Simulation summary

Ta2La3N3O4 (space group I-4m2), -1.5% axial strain in the [110] direction; PET-OMat-S (machine-learned potential); cell volume per atom: 14.3 A^3/atom
CoKGeO4 (space group Pna2_1); PBE+U; cell volume per atom: 16.4 A^3/atom
CoRh (space group R-3m), pressure: 1.5 GPa; DFT (PBEsol); cell volume per atom: 12.2 A^3/atom
ReMoW2S8 (space group P-6m2); GFN1-xTB (tight binding) (remark: doubtful: it relaxed to a cell whose proportions differ from the given one's by over 8%); cell volume per atom: 17.3 A^3/atom
GaInN2 (space group P-4m2); rSCAN; cell volume per atom: 13.4 A^3/atom
InBSb2 (space group R3m); DFT (PBE); cell volume per atom: 26.7 A^3/atom
silicon dioxide (space group Ima2); PET-MAD-S 1.6 (machine-learned potential); cell volume per atom: 17.8 A^3/atom [experiment: SiO2 (P3221): volume 12.55 Å³/atom (diffraction)]
In2GeHfO7 (space group Cm), +1.5% biaxial strain in the (001) plane; MACE-MPA-0 (machine-learned potential); cell volume per atom: 14.8 A^3/atom